* rhombohedral Sn8Si7C in R3m, at 2 GPa: r²SCAN volumetric change -2.822 %
* tetragonal Pb4MgS3Se2 in I4mm: r²SCAN electron effective mass 0.28 m_e
* monoclinic Cu2In3Sn2 in C2/m: PET-MAD-S 1.6 (machine-learned potential) (remark: without LO-TO splitting) highest optical phonon frequency at Γ 162 cm-1
* La3Sn4Ge2 in C2/m, on the lattice of La3Al4Ge2: r2SCAN+SOC density of states within about 0.2 eV of the Fermi energy 0.573 states/eV per atom
* AuBi in P63/mmc: PET-OMat-S (machine-learned potential) formation enthalpy -0.04 eV/atom
* 36H-silicon carbide in P3m1, biaxially strained by -1.5% in the (0001) plane: r²SCAN E_strain 9.380 meV atom⁻¹, mean biaxial stress (tension positive) -9.980 GPa
* ScBiS3 in R3c, +2% biaxial strain in the (0001) plane: HSE (remark: doubtful: two programs disagree under PBEsol) reciprocal of the direction-averaged inverse hole effective mass 0.984 m_e
* rhombohedral LiScBi2O6 in R3: GGA-PBEsol frequency of the lowest Γ-point optical mode (negative values denote imaginary frequencies) 112.7 cm-1
* tetragonal PbSnTe2 in P4/mmm, biaxially strained by -2.25% in the (001) plane: N12-SX computed VBM–CBM gap 0.20 eV
* tetragonal NbRu5RhAl5 in I-4m2: r²SCAN bulk elastic modulus 227 GPa
* bismuth iridate pyrochlore, [111] axis strained uniaxially by -0.8%: r²SCAN computed VBM–CBM gap 0.00 eV [measured: unstrained Bi2Ir2O7 (Fd-3m): band gap 0 eV (a metal, no gap)]
* tetragonal CaPt2Au4 in I4/mmm, [110] axis strained uniaxially by +2.4%: HISS density of states within about 0.2 eV of the Fermi energy 0.299 states/eV per atom
* vacancy-ordered double perovskite Rb2SeBr6 in Fm-3m, at 4 GPa: PET-OMAD-S (machine-learned potential) V/N 27.0 Å³/atom
* monoclinic C3H3BrN2S3 in P2_1/m, biaxially strained by -0.5% in the (001) plane: rVV10 electron effective mass 3.68 m_e
* Cu2GeS2Te in Imm2: GGA-PBEsol (remark: without LO-TO splitting) highest optical phonon frequency at Γ 368 cm-1
* Pb2LiCuS2F2 in P-4m2, -1.2% biaxial strain in the (001) plane: CHGNet 0.3.0+D3(BJ) (machine-learned potential) V/N 16.5 Å³/atom
* tetragonal CoPt2Zn in P4mm: GGA-PBEsol V/N 13.4 Å³/atom
* Hf2ZrO in Cc: HSE density of states within about 0.2 eV of the Fermi energy 0.218 states/eV per atom
* monoclinic C6Cl2N2S4 in P2_1/c, biaxially strained by -1.2% in the (001) plane: HSE06+D3 d_max from Cl to its first coordination shell 1.701 angstrom
* orthorhombic KRhGeS4 in Imma: HSE computed direct gap Eg,dir 1.154 eV, median photon energy hν for optical transitions 4.168 eV
* tetragonal K2SnCl4I2 in I4/mmm, lattice parameters set to Rb2SnCl4I2 values: GW (G0W0 from r2SCAN) computed VBM–CBM gap 3.72 eV
* orthorhombic SrCaZnP2 in Cmc2_1, biaxially strained by -3% in the (001) plane: GGA-PBEsol E_strain 16.12 meV atom⁻¹, mean biaxial stress (tension positive) -3.835 GPa
* tetragonal CdZr2Mo in P4/mmm: LAK formation enthalpy -0.08 eV/atom
* tetragonal AgCu8 in I4/mmm: DFT-LDA density of states within about 0.2 eV of the Fermi energy 0.290 states/eV per atom
* Fe4B3 in C2/c, +1.5% shear strain between [001] and [010]: DFT-LDA density of states within about 0.4 eV of the Fermi energy 0.636 states/eV per atom, degree of spin polarisation around EF -32.98 %, largest atomic spin magnetic moment 1.869 μB
* trigonal Te2Se in P-3m1: r2SCAN+D3(BJ) avg. Fermi velocity vF 6.168 10⁵ m/s, energy relative to the P63mc phase 25.59 meV atom⁻¹
* NbMoCo in Cm, at 5 GPa: r2SCAN+rVV10 V/N 14.2 Å³/atom
* PtNi in R-3m, spins ferromagnetic: LDA (VWN) density of states within about 0.4 eV of the Fermi energy 1.494 states/eV per atom, degree of spin polarisation around EF -44.42 %, largest atomic spin magnetic moment 0.733 μB [measured: Ni0.5Pt0.5 (alloy, Fm-3m): ordered moment 0.28 μB (for Ni, magnetic diffuse neutron scattering)]
* tetragonal TiZnBi in I4/mmm: r2SCAN-L density of states within about 0.2 eV of the Fermi energy 0.625 states/eV per atom
* triclinic Sr2HfBiO6 in P-1: SevenNet-0 (machine-learned potential) formation enthalpy -2.60 eV/atom
* hexagonal lanthanum yttrium oxide (LaYO3) in P-6m2, biaxially strained by +1.6% in the (0001) plane: HSE V/N 21.0 Å³/atom
* tetragonal Ti4Mn3Fe in I4/mmm, [001] axis strained uniaxially by -0.8%: r²SCAN ⟨ε⊥⟩ 0.193 %